Simulation summary

When the (111) face of cesium indium fluoride (CsInF3) (space group Fm-3m) is calculated with r2SCAN, the VBM depth below vacuum is 5.11 eV.

When sulfur replacing nitrogen (SN) in (NO2)AsF6 (nitryl hexafluoroarsenate) (space group C2/m) is calculated with the study of a defect in HSE06 (with r²SCAN+rVV10's lattice and size correction), the acceptor transition level of the defect above the valence band maximum (HSE06) is 3.51 eV, the HSE06 trap depth of the deepest defect level, relative to the nearest band edge is 2.60 eV and the dopant donor ionisation energy from the conduction-band edge calculated with HSE06 is 2.60 eV.

When barium indium telluride (BaIn2Te4) (space group Cccm) is calculated with r2SCAN, the V/N is 39.0 Å^3/atom.

When Ni3Ti-type ZrPd3 is calculated with r2SCAN, the formation energy is -0.85 eV atom⁻¹. Measurements on it find a formation enthalpy of -337.6 kJ/mol (powder, direct synthesis calorimetry).

When the (112) face of barium platinum germanide (BaPtGe3) (space group I4mm) is calculated with r2SCAN, the specific surface energy is 0.77 J/m².

When Cu3ZnMn2Ge2Se8 (space group P-4) is calculated with r2SCAN, the V/N is 22.9 Å^3/atom.

When GdSiCl (space group P-3m1) is calculated with HSE06, the computed bandgap energy is 0.00 eV.

We ran r2SCAN on lanthanum silicide (La3Si2) (space group P4/mbm) and found that its relative area of the {001} form in the equilibrium morphology is 4.4 %.

We ran r²SCAN+rVV10 on CdSbO2F (space group P21/c) and found that its calculated density is 5.40 g/cc, its energy relative to competing phases is 42 meV per atom and its cohesive energy of the solid is 3.83 eV atom⁻¹.

When the (210) surface of Al2SeO6 (space group P42/mnm) is calculated with r2SCAN (remark: may be polar), the specific surface energy is 1.51 J/m².

When calcium gold hafnium oxide (Ca24AuHf3O32) (space group P4/mmm) is calculated with r2SCAN, the G-modulus is 71 GPa and the Young's modulus of elasticity is 175 GPa.

We ran r2SCAN on Sc3C (space group R-3m) and found that its calculated density is 3.05 g/cc, its energy relative to competing phases is 78 meV per atom, its cohesive energy of the solid is 5.28 eV atom⁻¹ and its DOS at the Fermi level is 0.72 per eV per atom.

When Sr3GeS4 (space group Pmn21) (element: S) is calculated with r²SCAN, initial state alone, the mean S 2p3/2 core-electron binding energy (CEBE) neglecting final-state effects is 159.76 eV and the initial-state ΔEB of S 2p3/2 (max − min over sites) is 0.48 eV.

When intermetallic DyPt2In (space group P63/mmc) is calculated with PBEsol, the V/N is 19.6 Å^3/atom.

When X1-Sm2SiO5 is calculated with HSE06 (remark: 4f levels left out), the computed bandgap energy is 6.53 eV.

When InP3 (space group R-3m) is calculated with r²SCAN+rVV10, the bulk modulus B0 is 63 GPa.